Mg3ScBN4 (space group Cmcm, #63) was studied in r²SCAN, where its cell volume per atom equals 11.0 Å^3/atom.
Cu2PNS2 (space group Cmc21) was studied in r²SCAN, where its cell volume per atom equals 14.2 Å^3/atom.
Within PBE, Rb2NiF6 (space group Fm-3m, #225) is found to have a cell volume per atom of 18.0 Å^3/atom. Measurements on it find a volume of 16.83 Å³/atom (diffraction).
alpha-WB was studied in PBE, where its cell volume per atom equals 10.5 Å^3/atom. In the lab, WB (I41/amd) shows a volume of 10.27 Å³/atom (diffraction).
LuPtAl2 (space group Cmcm) was studied in r²SCAN, where its cell volume per atom equals 18.2 Å^3/atom.
Within r²SCAN, HfNiSi (space group Pnma, #62) is found to have a cell volume per atom of 14.4 Å^3/atom.
Within r²SCAN, Sc3PdGa5 (space group P-62m, #189) (nonmagnetic calculation) is found to have a cell volume per atom of 17.4 Å^3/atom.
Within r²SCAN+U, PbMnO3 (space group R-3, #148) is found to have a cell volume per atom of 15.8 Å^3/atom.